Compound, Symmetry, Case, Theory, Remark, Result, measured
tetragonal Al1 Ga2 N4 Sc1, P-42m, at 12 GPa, PBEsol, -, relative volume variation -5.824 %, -
perovskite-type LaRh3B, -, -, MACE-MPA-0 (machine-learned potential), -, V/N 16 Å^3/atom, volume = 15.27 Å³/atom (diffraction)
GeSn5N8, Pm, +2% biaxial strain in the (001) plane, PBE, doubtful: the gap is so narrow that the bands may be crossed or inverted, theoretical band gap 0.0 eV, -
tetragonal Al1 As1 S2 Se2, P-4, -, PET-OMat-S+D3(BJ) (machine-learned potential), -, V/N 26 Å^3/atom, -
orthorhombic Fe1 Ga4 La2 Ni1, Amm2, +2.4% biaxial strain in the (001) plane, PBE, -, V/N 21 Å^3/atom, -
Bi1 Ge1 In1 Te4, -, "two-dimensional crystal, +1% biaxial strain in its plane", PBE, -, strain energy E_s 1.263 meV per atom; average in-plane stress (tensile positive) 0.933 N/m, -
tetragonal Au1 In3, P4/mmm, -, PBE, -, calculated density 9.111 g/cm³; mean nearest-neighbour (NN) spacing 3.089 angstrom; length of lattice vector a 3.315 angstrom; c-axis lattice parameter 8.978 angstrom; Au-site bond length averaged over the 12 nearest neighbours 3.115 angstrom, -
Sb4S3SeTe2, -, sheet, LDA, doubtful, EA 4.8 eV, -
tetragonal Ba2 Ga1 O6 Ta1, P4/mmm, -, MACE-MPA-0 (machine-learned potential), -, Hill-averaged shear modulus G_H 85.42 GPa; VRH Young's modulus 213.1 GPa; elastic stiffness c11 274.7 GPa; elastic stiffness c12 92.59 GPa; elastic stiffness c13 93.38 GPa; elastic stiffness c33 181.7 GPa, -
Cs2AuF4, I4/mmm, -, LDA, -, density of states within about 0.2 eV of the Fermi energy 0.362 states/eV per atom, -
hexagonal Al1 P1, P63mc, at 10 GPa, LDA, -, V/N 18 Å^3/atom, -
La3TiSc2O9, Cmmm, -, LAK, -, magnetization M 0.1 μB per atom, -
hexagonal Au1 Cd1, P-6m2, -, PET-MAD-S 1.6 (machine-learned potential), doubtful: it relaxed to a cell whose proportions differ from the given one's by over 8%, energy relative to the Pmma phase 88.58 meV per atom, -
1T-HfSe2, -, -3% biaxial strain in the (0001) plane, rev-vdW-DF2, without LO-TO splitting, top zone-centre optical mode 229 cm^-1, -
monoclinic Cd1 Hf1 O7 Si2, C2, -1.6% biaxial strain in the (100) plane, PBEsol, -, maximum distance from Cd to its first-shell neighbors 2.253 angstrom; out-of-plane strain normal to (100) 1.579 %, -
A15 Cr3Si, -, -, LDA, -, heat of formation -0.4 eV atom⁻¹, formation enthalpy = -138.1 kJ/mol
KLaSn2O6, Fm-3m, -, MACE-MPA-0 (machine-learned potential), -, Hill-averaged shear modulus G_H 86.15 GPa; VRH Young's modulus 215.5 GPa; elastic stiffness c11 281.1 GPa; elastic stiffness c12 75.72 GPa; elastic stiffness c44 76.59 GPa; Voigt-Reuss-Hill Poisson ratio ν_VRH 0.251, -
PdIr, P-3m1, -, PBEsol, -, density of states within about 0.2 eV of the Fermi energy 1.560 states/eV per atom, -
CuGe2SnO5, P3m1, "+1.5% biaxial strain in the (0001) plane, other dimensions held", LDA, -, magnetization M 0.0 μB per atom, -
trigonal Cl6 Pb1 Si1, P312, -, HSE06@PBE, -, theoretical minimum direct band gap 4.729 eV, -
cubic Cl3 Hg1 Tl1, Pm-3m, -, r2SCAN, -, density of states within about 0.2 eV of the Fermi energy 0.035 states/eV per atom, -
Mo2 S1 Se3, -, "two-dimensional crystal, +2% uniaxial strain in its plane, at right angles to a shortest lattice vector, other dimensions held", HSEsol, -, theoretical minimum direct band gap 2.019 eV, -
Ga5AlAs6, R3, -, PBE+D4, -, CBM effective mass 0.03 m0, -
rhombohedral Co1 Mn1 O6 V2, R3, -, PBE+U, -, heat of formation -2.1 eV atom⁻¹, -